When CaZrNi2Bi2 [I-42d, No. 122] is calculated with r2SCAN+rVV10, the formation energy is -0.58 eV per atom.

We ran DFT (r2SCAN) on MgGa2 [I41/amd, No. 141] and found that its volume is 18.1 Å³ per atom. When MgGa2 (P63/mmc) is measured, the volume is 19.01 Å³/atom (diffraction).